Computed values

Crystal & Symmetry & System & Theory & Calculated min. direct gap [eV] & measured \\
\hline
C12H10I2ZnN2O4 & P-1 & - & DD-RSH-CAM & 4.136 & - \\
C2H18CdN2O12S2 & P-1 & at 1 GPa & TASK & 7.492 & - \\
AgCuInGaSe4 & I-4 & +3% biaxial (100) strain at constant perpendicular cell length & r²SCAN0 & 1.781 & - \\
hexagonal gallium(II) telluride & P6_3/mmc & at 2 GPa & HSE06+D3(BJ) & 1.521 & GaTe (P63/mmc): smallest direct gap = 1.45 eV (film, optical transmission) \\